Calculated properties

When AlAs5Ga2In2 [#119] is calculated with PET-OMAD-S (machine-learned potential), the average volume per atom is 24.9 Å³/atom.
When GeHf2O8Ti [#65] is calculated with LDA, the average volume per atom is 10.9 Å³/atom.
We ran HISS on MgSSe2Zn2 [#36] and found that its average volume per atom is 22.7 Å³/atom.
We ran MACE-MPA-0 (machine-learned potential) on Al3AsGaP3 [#6] and found that its average volume per atom is 21.5 Å³/atom.
We ran EAM (force field) on AuCu [#221] and found that its average volume per atom is 14.2 Å³/atom. When AuCu (P4/mmm) is measured, the volume is 14.39 Å³/atom (diffraction).
We ran PBEsol on Li2YSbTeSe3 [Pm] and found that its average volume per atom is 23.7 Å³/atom.
When Be3Se4Zn [#215] is calculated with r²SCAN, the average volume per atom is 18.5 Å³/atom.
When rhombohedral nickel carbide ((10-10) plane strained biaxially by +2%) is calculated with HSEsol, the average volume per atom is 9.4 Å³/atom.
When Cd5HgS3Se3 [#156] is calculated with SCAN, the average volume per atom is 27.0 Å³/atom.
When Ag2CuPSe4 [#82] is calculated with GAM, the average volume per atom is 25.7 Å³/atom.
When GeSiY2 [#38] is calculated with PBEsol, the average volume per atom is 21.5 Å³/atom.
When Ga5P4Sb [#44] ((100) plane strained biaxially by +0.5%) is calculated with r²SCAN, the average volume per atom is 21.9 Å³/atom.
When NbVW2 [#225] is calculated with r2SCAN+SOC, the average volume per atom is 15.6 Å³/atom.
When delafossite YCuO2 [R-3m] is calculated with r²SCAN, the average volume per atom is 15.3 Å³/atom.
We ran r²SCAN on Ni4Sb4Ti2Zr [#121] and found that its average volume per atom is 18.9 Å³/atom.
When GaLa5 [#65] is calculated with PBEsol (remark: doubtful: it relaxed to a cell whose proportions differ from the given one's by over 8%), the average volume per atom is 29.8 Å³/atom.
We ran rVV10 on CaMgK2I6 [Pm] and found that its average volume per atom is 39.3 Å³/atom.
When stannite-type CZTS (+2.25% axial strain in the [100] direction) is calculated with r²SCAN, the average volume per atom is 19.9 Å³/atom. In experiments on unstrained Cu2ZnSnS4 (I-4), the volume is 20.02 Å³/atom (293 K, diffraction).
When Hf2S2SeTe3Zr [#8] is calculated with HSE06+D3(BJ), the average volume per atom is 25.7 Å³/atom.
We ran optB88-vdW on BiInS3 [#36] and found that its average volume per atom is 27.7 Å³/atom.
We ran PBEsol on LuN2Ta [#194] and found that its average volume per atom is 11.3 Å³/atom.
We ran r²SCAN on Al2Ga4N5Sb [#156] and found that its average volume per atom is 13.8 Å³/atom.
We ran HSE06 on AlIn3P4 [Pm-3m] and found that its average volume per atom is 19.6 Å³/atom.
When AgBiSn [#216] is calculated with HSE06, the average volume per atom is 27.5 Å³/atom.